{"formula": "HgIn2Sn2", "sg": "P2_1/m", "xc": "r2SCAN+rVV10, from the optical spectrum", "intraband plasma frequency [eV]": 6.37}
{"formula": "Sr(N3)Cl", "sg": "P2_1/m", "case": "gap: HSE06, wavelength: 589, thickness: 500", "xc": "r2SCAN+rVV10", "theoretical EP at the smallest direct gap [eV]": 1.68}
{"formula": "NbSb", "sg": "P-6m2", "xc": "r2SCAN+rVV10", "density [g/cm3]": 8.49, "cohesion energy [eV/atom]": 5.04, "density of states at the Fermi energy [per eV per atom]": 0.212}
{"formula": "CaY2Te3", "sg": "P6_3/mmc", "xc": "r2SCAN+rVV10", "ΔHf [eV/atom]": -1.67}
{"formula": "BaHf2O5", "sg": "Cmmm", "xc": "DFT-r2SCAN", "density [g/cm3]": 8.46, "energy relative to competing phases [meV per atom]": 100, "cohesion energy [eV/atom]": 7.23}
{"formula": "NaGaI3Br", "sg": "P2_12_12_1", "xc": "r2SCAN+rVV10", "ΔHf [eV/atom]": -0.95}
{"formula": "Zn4AsTe2Br", "sg": "I-4", "xc": "r2SCAN+rVV10", "net spin moment [Bohr magnetons per atom]": 0.00}
{"formula": "gallium antimonate", "sg": "P-42_1m", "xc": "DFT-r2SCAN", "average volume per atom [Å³/atom]": 10.8}
{"formula": "AuTaS2", "sg": "P-6m2", "xc": "PBEsol with the coupling to phonons", "γ [mJ/(mol K²)]": 1.57}
{"formula": "CuNbS2", "sg": "R3m", "case": "temperature: 300", "xc": "Boltzmann equation in PET-MAD, on a structure that the potential relaxed and DFT didn't", "direction-averaged lattice thermal conductivity at room temperature from the phonon BTE with a machine-learning interatomic potential [W/m·K]": 5.04, "largest principal value of the lattice thermal conductivity tensor at room temperature (machine learning interatomic potential, phonon BTE) [W/m·K]": 5.04, "Boltzmann-transport lattice thermal conductivity κl along the poorest-conducting direction at room temperature from a machine-learned force field [W/m·K]": 5.04, "ratio of largest to smallest principal lattice thermal conductivity at room temperature from the phonon Boltzmann equation with a machine-learnt potential": 1.00, "isotropic average of κl at room temperature in the absence of isotopic disorder (MLFF-based Boltzmann transport calculation) [W/m·K]": 5.06, "mean frequency-normalised phonon linewidth at room temperature from MLIP-based Boltzmann transport [%]": 4.8}
{"formula": "Hf3AlB4", "sg": "P-6m2", "xc": "DFT-r2SCAN", "ρ(300 K) [μΩ·cm]": 19.3}
{"formula": "RaSr3", "sg": "Fm-3m", "xc": "DFT-r2SCAN", "ΔHf [eV/atom]": 0.03}
{"formula": "bromine trifluoride", "sg": "Cmc2_1", "xc": "DFT-r2SCAN", "average volume per atom [Å³/atom]": 16.0, "experiment": "volume 16.07 Å³/atom (diffraction)"}
{"formula": "K2Ta2WO9", "sg": "Cm", "xc": "DFT-r2SCAN", "net spin moment [Bohr magnetons per atom]": 0.00}
{"formula": "Rh2CdIn", "sg": "Fm-3m", "xc": "DFT-r2SCAN", "phonon-limited resistivity at room temperature along the most conductive direction (r2SCAN) [μΩ·cm]": 3.68, "resistivity anisotropy ρ_max/ρ_min (r2SCAN)": 1, "phonon-limited resistivity at 77 K from the Ziman formula (r2SCAN) [μΩ·cm]": 0.66, "temperature coefficient of the phonon-limited resistivity at room temperature in r2SCAN [% per K]": 0.353, "Drude scattering time τ at room temperature [fs]": 47.3, "unscreened plasma frequency ωp from the r²SCAN functional [eV]": 5.30}
{"formula": "ClO3F", "sg": "R3m", "xc": "DFT-HSE06", "theoretical smallest direct gap [eV]": 6.94}
{"formula": "Cs4ThO4", "sg": "C2/m", "xc": "DFT-r2SCAN", "density [g/cm3]": 5.87, "cohesion energy [eV/atom]": 4.41}
{"formula": "ThRuAu", "sg": "P4/nmm", "xc": "DFT-PBE", "average volume per atom [Å³/atom]": 20.8}
{"formula": "Tl2ZnS4", "sg": "P2_1/m", "xc": "DFT-HSE06", "theoretical bandgap energy [eV]": 1.29}
{"formula": "TiGa2Ge", "sg": "I-4m2", "xc": "DFT-r2SCAN", "theoretical bandgap energy [eV]": 0.00}
{"formula": "bismuth phosphate", "sg": "C2", "xc": "DFT-HSE06", "theoretical bandgap energy [eV]": 5.07, "experiment": "BiPO4 (P21/c): optical gap 3.8 eV (from a Tauc plot for an indirect gap, at an unstated temperature, by diffuse reflectance, on a powder)"}
{"formula": "AuICl2", "sg": "P3_121", "xc": "r2SCAN+D4", "ΔHf [eV/atom]": -0.24}
{"formula": "β-NiZn", "sg": "Pm-3m", "xc": "DFT-r2SCAN", "density [g/cm3]": 8.90, "energy relative to competing phases [meV per atom]": 11, "cohesion energy [eV/atom]": 3.31, "density of states at the Fermi energy [per eV per atom]": 0.39}
{"formula": "VWP2", "sg": "P6_3/mmc", "case": "wavelength: 633, thickness: 10", "xc": "DFT-PBEsol", "optical reflectance for 633 nm light [%]": 50, "plasmonic figure of merit −ε′/ε″ at 633 nm": 0.00, "lightness L*": 75, "a*": -2, "b* component in CIE L*a*b* color space": 8, "chroma in the L*a*b* color space": 8}